DFT results

Task: estimate the PET-OMat-S (machine-learned potential) result for the Zr-Ni-In compound ZrNi₂In (Fm-3m) (lattice fixed to that of TiNi₂In).
Answer: lowest optical phonon at the zone centre (negative if imaginary) 134.8 cm⁻¹

Q: What does PET-MAD-S 1.6 (machine-learned potential) give for the Sr-Au compound SrAu₅ (F-43m)?
A: The volume is 20.7 Å³/atom.
As measured, SrAu5 (P6/mmm) has a volume of 21.10 Å³/atom (diffraction).

Task: estimate the PET-OMat-S (machine-learned potential) result for the Ir-Ag-Cu compound IrAgCu₂ (P4/mmm) (at 2.5 GPa).
Answer: volume 13.8 Å³/atom

Q: What does GGA-PBEsol give for rubidium calcium thorium selenide (Rb₂CaThSe₄) (P2/m) (remark: doubtful)?
A: The hole mass (harmonic mean over directions) is 1.086 m_e.

Q: What does BEEF-vdW give for the Sc-Ti-Zr-Cu compound ScTiZr₆Cu₄ (I4mm) (+2.4% biaxial strain in (001), no Poisson relaxation)?
A: The density of states within about 0.4 eV of the Fermi level is 0.816 states/eV per atom.

Task: estimate the rMS-RPBEl result for LuCoPO (P4/nmm) (+1.5% biaxial strain in (001), no Poisson relaxation).
Answer: density of states within about 0.2 eV of the Fermi level 0.216 states/eV per atom, spin polarisation near the Fermi level 33.33 % and largest spin moment on one atom 0.539 μB

Task: estimate the HISS result for Ti2Ag4Ni2B (I4/mmm).
Answer: density of states within about 0.2 eV of the Fermi level 0.321 states/eV per atom, spin polarisation near the Fermi level 20.28 % and largest spin moment on one atom 1.686 μB

Q: What does HSE give for galena (PbS) (Fm-3m) (-0.5% uniaxial strain along [110])?
A: The density is 7.490 g/cm³, the mean distance to the nearest neighbour is 2.981 Å, the shortest distance from S to its first shell of neighbours is 2.981 Å, the longest distance from S to its first shell of neighbours is 2.985 Å and the mean transverse strain is 0.152 %.
In experiments on unstrained PbS (galena, Fm-3m), the density is 7.6 g/cm³.